DFT results

With MACE-MPA-0 (machine-learned potential), we obtain for GaAlPSb (R3m) a volume of 25 Å³ per atom.
With mBJ, we obtain for Mg3HfSn2O9 (P4/mmm) an electron effective mass m* of 0.36 m_e.
With PBE, we obtain for a two-dimensional structure of aurous iodide a calculated bandgap energy of 2.2 eV.
Calculations on Mo2TeS3 (Cm) (uniaxial strain ε = +2% along [001]) with PBE+D3(BJ) yield a volume of 19 Å³ per atom.
Calculations on 3R graphite (carbon) with r2SCAN+rVV10 yield a volume of 9 Å³ per atom. Measurements on it find a volume of 8.74 Å³/atom (diffraction).
Calculations on ScNbTe3 (R-3) with revPBE yield a density of states N(E) averaged over approximately EF ± 0.2 eV of 0.641 states/eV per atom.
Calculations on ZrVS4 (P-3m1) (+1% (0001) biaxial strain, out-of-plane dimension fixed) with PBE+D3(BJ) (remark: doubtful) yield a density of states N(E) averaged over approximately EF ± 0.2 eV of 0.312 states/eV per atom and a degree of spin polarisation around EF of 84.03 %.
Calculations on a two-dimensional structure of TaWTe4 (ε_biax = -2% in plane) with MS2 yield an E_vac − EF of 4.9 eV.
With PBEsol, we obtain for HfVO4 (P21/c) (uniaxial strain ε = -1.6% along [010]) a volume of 11 Å³ per atom.
Calculations on Ti3MoSi3Ge (Pm) (uniaxially strained by -3% along [100], zero transverse strain) with r2SCAN yield a calculated bandgap energy of 0.0 eV.
With PBEsol, we obtain for In3AlGa2N6 (P31m) (uniaxially strained by +3% along [0001], zero transverse strain) a calculated direct band gap of 0.328 eV.
Calculations on Ti2RuAl (P4/mmm) with PBE yield a formation enthalpy of -0.5 eV atom⁻¹.
With Buckingham (force field), we obtain for anatase titanium(IV) oxide (I41/amd) (-1% biaxial strain parallel to (100)) an energy difference ΔE with respect to the unstrained lattice of 2.904 meV per atom and a mean in-plane stress (negative in compression) of -4.196 GPa.
Calculations on Sr2ScMnO5F (Pmmm) (at the lattice parameters of Sr2GaMnO5F) with r2SCAN yield a maximum local spin moment of 2.712 Bohr magnetons.
Calculations on SnGe (R-3m) (-1.5% biaxial strain parallel to (0001)) with PBEsol yield an energy difference ΔE with respect to the unstrained lattice of 4.763 meV per atom and a mean in-plane stress (negative in compression) of -1.691 GPa.
Calculations on Ge5Si3 (Cm) (-4.5% biaxial strain in the (001) plane) with PBE yield a longest Ge–neighbour distance in the first coordination sphere of 2.468 Å and a (001) out-of-plane strain of 2.802 %.
Calculations on Ce2ScLuO6 (P3m1) with PBE yield a volume of 14 Å³ per atom.
With SevenNet-0 (machine-learned potential), we obtain for Pd3In2Bi2 (C2/m) a volume of 23 Å³ per atom.
Calculations on Mo2RhPt (Pmm2) with r2SCAN yield a density of states N(E) averaged over approximately EF ± 0.2 eV of 0.827 states/eV per atom.
Calculations on CaCd2As2 (P-3m1) (at the lattice parameters of CaCd2P2) with PBEsol yield a compression modulus of 80 GPa.
With PBE+D3(BJ), we obtain for TaNb2Se6 (C2/m) (+3% biaxial strain parallel to (001)) a calculated bandgap energy of 0.0 eV.
With MACE-MPA-0 (machine-learned potential), we obtain for Sr2SnRuO6 (C2/m) a formation enthalpy of -2.1 eV atom⁻¹.
Calculations on K2PbCuCl6 (Fm-3m) with SevenNet-0 (machine-learned potential) yield a formation enthalpy of -1.3 eV atom⁻¹.
With rev-vdW-DF2, we obtain for Zn3GeO4 (R3m) an a-axis lattice constant of 3.369 Å, a unit-cell parameter c of 30.70 Å, a ρ_calc of 5.494 g cm⁻³, a mean NN distance of 1.994 Å, a shortest O–neighbor distance in the first coordination shell of 1.972 Å and a longest O–neighbour distance in the first coordination sphere of 2.040 Å.
Calculations on Au3In (Cmmm) with PBEsol+SOC (remark: doubtful) yield a density of states N(E) averaged over approximately EF ± 0.2 eV of 0.256 states/eV per atom and a mean carrier speed at the Fermi energy of 11.64 10⁵ m/s.
With PBE, we obtain for CsSnIBr2 (P4/mmm) (+1% uniaxial strain along [110]) an energy difference ΔE with respect to the unstrained lattice of 0.259 meV per atom and a uniaxial stress σ (positive in tension) of 0.197 GPa.
With PBEsol, we obtain for cubic perovskite lead(II) titanate a volume of 12 Å³ per atom. As measured, PbTiO3 (P4mm) has a volume of 12.62 Å³/atom (298 K, diffraction).
Calculations on GeSiO4 (P21) with revPBE yield a calculated direct band gap of 4.446 eV.
With PBE, we obtain for CoPtPdNi (Cmmm) a volume of 13 Å³ per atom.
With PBE, we obtain for BaPbHf2O6 (P4/mmm) (remark: doubtful: it includes the strain energy of another functional's geometry) a formation enthalpy of -2.9 eV atom⁻¹.
With PET-OMat-S (machine-learned potential), we obtain for HfNbGa4 (Pmmm) a shear modulus (VRH average) of 51.87 GPa, a Young's modulus (Voigt–Reuss–Hill average) of 133.2 GPa, a ν (Hill average) of 0.284, a polycrystalline P-wave velocity of 4.423 km/s, a transverse elastic wave velocity in the polycrystal of 2.429 km/s and a Debye temperature ΘD from the average sound velocity of 311.5 K.
Calculations on GeHf2C2Sn (P3m1) with PBEsol (remark: doubtful: it includes the strain energy of another functional's geometry) yield a formation enthalpy of 0.1 eV atom⁻¹.